Simulation summary

When rock salt DySe is calculated with r2SCAN, the contrast of the reflectance between polarisations at 555 nm is 0 points. We ran r2SCAN on Ba2ZnSe3 (space group Pnma, #62) and found that its bulk modulus is 39 GPa. We ran r2SCAN on SrFeTeO6 (space group C2, #5) and found that its lowest optical vibration at Γ is 123 cm⁻¹. When IrAl3 (space group P63/mmc) is calculated with PBEsol, the volume is 15.2 Å³ per atom. We ran HSE06 on RhSbS (space group P213, #198) and found that its calculated band gap is 1.52 eV. When Mg3CdSe4 (space group P-43m) (gap: HSE06, wavelength: 589, thickness: 500) is calculated with r2SCAN+rVV10 with independent particles and HSE06's gap, the spread of the onset of absorption between polarisations is 0.00 eV, the absorption coefficient at 589 nm is 0.00 per μm, the limiting solar efficiency of a film 500 nm thick is 3.9 %, the electronic permittivity by independent particles is 4.73 and the Abbe number is 13.8. When ZrZn (space group Pm-3m, #221) is calculated with r2SCAN, the phonon-limited resistivity at 300 K along the best direction in r2SCAN, with any correction for spin-orbit coupling is 28.20 μΩ cm. We ran r2SCAN's bands fitted to HSE06's (with spin-orbit coupling) on SnW2O8 (space group P2/c, #13) and found that its band gap of the bands used, in HSE06 with spin-orbit coupling is 4.34 eV. When Na2S (space group Pnma, #62) is calculated with rev-vdW-DF2, the energy of formation is -1.11 eV per atom. Experimentally, Na2S (Fm-3m) has a formation enthalpy of -365 kJ/mol (298 K, thermochemical tables). We ran r2SCAN on Cu2InSn2 (space group P4/nmm) and found that its net moment is 0.00 μB per atom. We ran r2SCAN+rVV10 on YB (space group R-3m, #166) and found that its bulk modulus is 84 GPa. When GaSiTe (space group R-3m, #166) is calculated with ensemble Monte Carlo (on r2SCAN's valleys corrected by HSE06) (remark: with couplings borrowed from higher states), the fall of the electrons' velocity between the field of its maximum and twice that field is 6 %, the maximum drift velocity of electrons is 0.63 10⁷ cm/s, the field at which electrons reach 90% of their maximum velocity is 30 kV/cm, the electron mobility along the field by Monte Carlo is 360 cm²/(V s), the mean energy of electrons at 20 kV/cm is 0.061 eV and the mean velocity of electrons over their first 50 nm at 20 kV/cm is 0.46 10⁷ cm/s. When Zr3Ge2 (space group P4/mbm, #127) is calculated with r2SCAN, the energy of formation is -0.90 eV per atom. We ran AMSET without the carriers' screening of phonons (r2SCAN's bands fitted to HSE06's, without spin-orbit coupling) on W2SbAs3O12 (space group Pm, #6) (temperature: 900, bands: hse06, carriers: electrons, doping: 19) and found that its mobility of electrons at 900 K by AMSET is 2 cm²/(V s), its mobility of electrons at 900 K by AMSET along the second-best axis is 2 cm²/(V s), its share of polar phonons in the pure crystal's scattering of electrons at 900 K is 66 %, its rate at which polar phonons scatter electrons in the pure crystal at 900 K is 581.5 per ps, its mobility with 10¹⁹ electrons per cm³ at 900 K by AMSET is 2 cm²/(V s) and its conductivity with 10¹⁹ electrons per cm³ at 900 K by AMSET is 2 S/cm. When Cu2BeGeSe4 (space group I-4, #82) is calculated with HSE06, the energy of formation is -0.51 eV per atom. When MgGa2SiN4 (space group Pmn21, #31) is calculated with r2SCAN with independent particles and G0W0's gap, at 589 nm, the birefringence at 589 nm, if that lies below the direct gap is 0.016 and the refractive index at 589 nm, if that lies below the direct gap is 2.09.